Computed values

formula & symmetry & system & theory & computed smallest direct gap [eV] & expt. \\
\hline
rock-salt SrTe & - & - & PBE+D3 & 2.458 & smallest direct gap 3.6 eV (optical spectroscopy) \\
cubic perovskite caesium cadmium fluoride & Pm3̄m, No. 221 & - & HSE06@PBE & 6.699 & - \\
rock-salt CaS & - & ε$_{biax}$ = -0.8% in the (111) plane & HSE & 4.236 & unstrained CaS (Fm-3m): smallest direct gap 5.3 eV \\
zinc-blende InSb & F-43m & - & r2SCANh & 0.581 & band gap 0.18 eV (zincblende, 298 K) \\
AlInP$_{2}$ & P3m1 & - & HSE06@PBE & 2.392 & Al0.5In0.5P (alloy, F-43m): smallest direct gap 2.61 eV (film, 6e+17 carriers per cm³, p-type cladding layer in laser structure, photoreflectance) \\
AlGaN$_{2}$ & R$\bar{3}$m & - & GGA-PBE & 2.505 & - \\
zinc-blende CuCl & - & - & GLLB-SC & 2.537 & band gap 3.4 eV (0 K) \\
low cristobalite (SiO$_{2}$) & - & 1.5 GPa & GGA-PBEsol & 5.649 & SiO2 (P42/mnm) at ambient pressure: optical gap 8.75 eV (single crystal, 290 K, optical absorption threshold) \\
wurtzite ZnSe & P63mc & - & GLLB-SC & 2.431 & band gap 2.8 eV (wurtzite, 300 K, direct) \\
LiBGeO$_{4}$ & I$\bar{4}$ & 3 GPa & HSE06@PBE & 7.017 & - \\
cuprite Cu$_{2}$O & - & ε$_{biax}$ = -1.5% in the (001) plane & PBE0 & 2.689 & unstrained Cu2O (cuprite, Pn-3m): band gap 2.17 eV \\
AlBP$_{2}$ & P$\bar{4}$m2 & ε$_{biax}$ = -0.75% in the (110) plane & PBE0@PBE & 2.008 & - \\